| crystal | space group | case | method | remark | theoretical widest gap near the Fermi level [eV] | theoretical gap between filled and empty levels [eV] | experimental value |
|---|---|---|---|---|---|---|---|
| CdZnIn4O8 (cadmium zinc indium oxide) | C2/m | neutral V_In (6-fold site), supercell size: 28 atoms | DD-RSH-CAM | doubtful | 0.651 | 0.000 | - |
| β-magnesium molybdate | - | - | B3LYP | - | 5.598 | 5.598 | band gap = 4.97 eV (single crystal, optical absorption edge) |